Simulation summary

[PBEsol] Cd6S3Se2Te (space group No. 8), -1.5% uniaxial strain parallel to [001]: cell parameter a = 15.83 angstrom, unit cell dimension b = 4.288 angstrom, c-axis length = 9.989 angstrom, D_calc = 5.360 g/cc, avg. NN distance rNN = 2.566 angstrom, distance from selenium to the closest atom in its first coordination shell = 2.609 angstrom
[PBEsol] CdZnW2O8 (space group P2), -3% biaxial strain in the (010) plane: cell parameter a = 4.693 angstrom, unit cell dimension b = 6.073 angstrom, c-axis length = 4.854 angstrom, D_calc = 8.085 g/cc, avg. NN distance rNN = 1.881 angstrom, distance from zinc to the closest atom in its first coordination shell = 2.011 angstrom
[r2SCAN+D3(BJ)] Ta2WMoS8 (space group No. 8), (001) plane strained biaxially by +2.4%: cell parameter a = 25.65 angstrom, unit cell dimension b = 3.330 angstrom, c-axis length = 5.607 angstrom, D_calc = 6.424 g/cc, avg. NN distance rNN = 2.425 angstrom, distance from tungsten to the closest atom in its first coordination shell = 2.404 angstrom
[PBE] CsCl-type cesium iodide: cell parameter a = 4.670 angstrom, D_calc = 4.236 g/cc, avg. NN distance rNN = 4.044 angstrom [measured: a = 4.57 Å (CsCl type, 298 K), density 4.51 g/cm³ (298 K, unactivated)]
[PBEsol] InGa2AlSb4 (space group No. 25), (100) plane strained biaxially by -0.75%: cell parameter a = 4.426 angstrom, unit cell dimension b = 4.375 angstrom, c-axis length = 12.35 angstrom, D_calc = 5.337 g/cc, avg. NN distance rNN = 2.669 angstrom, distance from antimony to the closest atom in its first coordination shell = 2.650 angstrom
[PBEsol] Ca2TiSiO6 (space group No. 225): cell parameter a = 7.405 angstrom, D_calc = 4.124 g/cc, avg. NN distance rNN = 1.960 angstrom [measured: a = 7.41 Å (298 K, synchrotron powder X-ray diffraction)]
[rev-vdW-DF2] WHfS2Te2 (space group No. 187), (0001) plane strained biaxially by +0.5%: cell parameter a = 3.540 angstrom, c-axis length = 13.03 angstrom, D_calc = 8.003 g/cc, avg. NN distance rNN = 2.655 angstrom, distance from hafnium to the closest atom in its first coordination shell = 2.571 angstrom, maximum first-shell Hf–neighbour separation r_max = 2.571 angstrom
[PBEsol] InGaPSb (space group Pmm2): cell parameter a = 4.186 angstrom, unit cell dimension b = 4.253 angstrom, c-axis length = 6.030 angstrom, D_calc = 5.217 g/cc, avg. NN distance rNN = 2.519 angstrom, distance from antimony to the closest atom in its first coordination shell = 2.618 angstrom
[PBE] BaNaAgSnSe4 (space group No. 5), under 2 GPa pressure: cell parameter a = 10.48 angstrom, unit cell dimension b = 8.165 angstrom, c-axis length = 7.422 angstrom, D_calc = 5.182 g/cc, avg. NN distance rNN = 2.705 angstrom, distance from barium to the closest atom in its first coordination shell = 3.399 angstrom
[PBE] InGaAl2As2Sb2 (space group No. 42): cell parameter a = 8.600 angstrom, unit cell dimension b = 8.639 angstrom, c-axis length = 12.13 angstrom, D_calc = 4.658 g/cc, avg. NN distance rNN = 2.583 angstrom
[PBEsol] MgZn4O5 (space group I-4): cell parameter a = 7.208 angstrom, c-axis length = 4.559 angstrom, D_calc = 5.129 g/cc, avg. NN distance rNN = 1.970 angstrom
[PBE] scandium tantalate (space group No. 65), (001) plane strained biaxially by -2.4%: cell parameter a = 6.559 angstrom, unit cell dimension b = 6.774 angstrom, c-axis length = 3.184 angstrom, D_calc = 6.806 g/cc, avg. NN distance rNN = 1.996 angstrom, distance from oxygen to the closest atom in its first coordination shell = 1.944 angstrom
[LDA] Sr2CuO4 (space group No. 139), -3% uniaxial strain parallel to [001]: cell parameter a = 3.824 angstrom, c-axis length = 11.71 angstrom, D_calc = 5.875 g/cc, avg. NN distance rNN = 2.011 angstrom, distance from copper to the closest atom in its first coordination shell = 1.855 angstrom, maximum first-shell Cu–neighbour separation r_max = 1.912 angstrom [measured: unstrained Sr2CuO4 (I4/mmm): a = 3.795, c = 12.507 Å (oxygen content 4-δ)]
[PBE] Ho3Mn2Te3Se4 (space group No. 173): cell parameter a = 10.35 angstrom, c-axis length = 6.729 angstrom
[r2SCAN] WTiRu2O8 (space group No. 10), +1.5% uniaxial strain parallel to [001]: cell parameter a = 4.699 angstrom, unit cell dimension b = 2.857 angstrom, c-axis length = 9.630 angstrom, D_calc = 7.217 g/cc, avg. NN distance rNN = 1.945 angstrom, distance from titanium to the closest atom in its first coordination shell = 1.928 angstrom
[PBEsol] YBiTeSe (space group No. 160): cell parameter a = 4.568 angstrom, c-axis length = 19.44 angstrom, D_calc = 7.154 g/cc, avg. NN distance rNN = 2.966 angstrom
[PBEsol] ordered W0.5Mo0.5Se2, 2D slab, uniaxially strained in-plane by +0.75%, normal to a shortest lattice vector: cell parameter a = 3.267 angstrom, unit cell dimension b = 5.710 angstrom, avg. NN distance rNN = 2.521 angstrom, thickness d from the bottommost to the topmost atom = 3.333 angstrom, distance from selenium to the closest atom in its first coordination shell = 2.519 angstrom, maximum first-shell Se–neighbour separation r_max = 2.529 angstrom
[PBEsol] Be3MnAu3Hg (space group No. 146), (0001) plane strained biaxially by +1.5%: cell parameter a = 7.187 angstrom, c-axis length = 7.612 angstrom, D_calc = 12.78 g/cc, avg. NN distance rNN = 2.443 angstrom, distance from beryllium to the closest atom in its first coordination shell = 2.369 angstrom, maximum first-shell Be–neighbour separation r_max = 2.810 angstrom
[r2SCAN] Ag3Cu2NiSn2 (space group No. 25), (001) plane strained biaxially by -1.5%: cell parameter a = 4.434 angstrom, unit cell dimension b = 5.622 angstrom, c-axis length = 5.176 angstrom, D_calc = 9.610 g/cc, avg. NN distance rNN = 2.695 angstrom, strain perpendicular to the (001) plane = 2.272 %
[PBE] wurtzite indium antimonide, (0001) plane strained biaxially by +1.6%: cell parameter a = 4.756 angstrom, c-axis length = 7.641 angstrom, D_calc = 5.250 g/cc, avg. NN distance rNN = 2.887 angstrom, distance from indium to the closest atom in its first coordination shell = 2.887 angstrom, maximum first-shell In–neighbour separation r_max = 2.900 angstrom [measured: InSb (P63mc): a = 4.571, c = 7.522 Å (nanostructure, X-ray diffraction); unstrained InSb (sphalerite, F-43m): density 5.82 g/cm³]
[PBEsol] ordered Al0.75Ga0.25N (space group No. 221): cell parameter a = 4.095 angstrom, D_calc = 4.999 g/cc, avg. NN distance rNN = 2.047 angstrom, distance from nitrogen to the closest atom in its first coordination shell = 2.047 angstrom, maximum first-shell N–neighbour separation r_max = 2.047 angstrom
[PBEsol] Ga2AsCl (space group No. 31), (001) plane strained biaxially by -1%: cell parameter a = 3.906 angstrom, unit cell dimension b = 5.651 angstrom, c-axis length = 9.330 angstrom, D_calc = 4.029 g/cc, avg. NN distance rNN = 2.424 angstrom, distance from chlorine to the closest atom in its first coordination shell = 2.497 angstrom
[PBE+D3(BJ)] ordered In0.75Ga0.25Se (space group No. 156), (0001) plane strained biaxially by +2%: cell parameter a = 4.033 angstrom, c-axis length = 16.33 angstrom, D_calc = 5.268 g/cc, avg. NN distance rNN = 2.629 angstrom, distance from indium to the closest atom in its first coordination shell = 2.623 angstrom, maximum first-shell In–neighbour separation r_max = 2.785 angstrom
[PBE] MnPd2Sb (space group No. 123), non-spin-polarized: cell parameter a = 3.876 angstrom, c-axis length = 4.140 angstrom, D_calc = 10.40 g/cc, avg. NN distance rNN = 2.741 angstrom
[PBEsol] V3Fe3Co2 (space group No. 115), (001) plane strained biaxially by +1%: cell parameter a = 4.051 angstrom, c-axis length = 5.585 angstrom, D_calc = 7.940 g/cc, avg. NN distance rNN = 2.439 angstrom, distance from iron to the closest atom in its first coordination shell = 2.429 angstrom, maximum first-shell Fe–neighbour separation r_max = 2.471 angstrom
[PBE+D3(BJ)] AlBN2 (space group No. 156), under 1.5 GPa pressure: cell parameter a = 2.688 angstrom, c-axis length = 20.33 angstrom, D_calc = 2.578 g/cc, avg. NN distance rNN = 1.684 angstrom, distance from boron to the closest atom in its first coordination shell = 1.552 angstrom, maximum first-shell B–neighbour separation r_max = 1.584 angstrom
[PBE] L12 Fe3Ga: cell parameter a = 3.656 angstrom, D_calc = 8.062 g/cc, avg. NN distance rNN = 2.585 angstrom, distance from gallium to the closest atom in its first coordination shell = 2.585 angstrom, maximum first-shell Ga–neighbour separation r_max = 2.585 angstrom [measured: a = 3.701 Å (diffraction)]
[PBEsol] alpha-PbO2-type tin dioxide (space group No. 60), (010) plane strained biaxially by -1%: cell parameter a = 4.700 angstrom, unit cell dimension b = 5.816 angstrom, c-axis length = 5.202 angstrom, D_calc = 7.040 g/cc, avg. NN distance rNN = 2.037 angstrom, distance from oxygen to the closest atom in its first coordination shell = 2.037 angstrom [measured: SnO2 (Pbcn): a = 4.714, b = 5.727, c = 5.214 Å (powder, X-ray diffraction, on the paper's own axes); unstrained SnO2 (tetragonal, P42/mnm): density 6950 kg/m³, or 6.95 g/cm³ (293 K)]
[PBEsol] SnGe5 (space group Imm2), +2.4% biaxial strain in the (100) plane: cell parameter a = 4.068 angstrom, unit cell dimension b = 12.65 angstrom, c-axis length = 5.974 angstrom, D_calc = 5.205 g/cc, avg. NN distance rNN = 2.524 angstrom, distance from germanium to the closest atom in its first coordination shell = 2.503 angstrom
[PBE] Hf6Mn16GeSi6 (space group No. 160): cell parameter a = 8.216 angstrom, c-axis length = 20.11 angstrom
[PBE] SnGeSi4N8 (space group No. 160): cell parameter a = 5.702 angstrom, c-axis length = 14.27 angstrom, D_calc = 5.154 g/cc, avg. NN distance rNN = 1.882 angstrom
[PBE] LiH (space group Fm-3m), +2% uniaxial strain along [111]: cell parameter a = 4.027 angstrom, D_calc = 0.808 g/cc, avg. NN distance rNN = 2.014 angstrom, distance from hydrogen to the closest atom in its first coordination shell = 2.014 angstrom, maximum first-shell H–neighbour separation r_max = 2.014 angstrom, avg. transverse strain εT = -0.049 % [measured: unstrained LiH (Fm-3m): density 0.77 g/cm³ (293 K, approximate); unstrained LiH (rock-salt, Fm-3m): a = 4.069 Å (single crystal, 298 K, deuteride, 7LiD isotopic composition, x-ray diffraction)]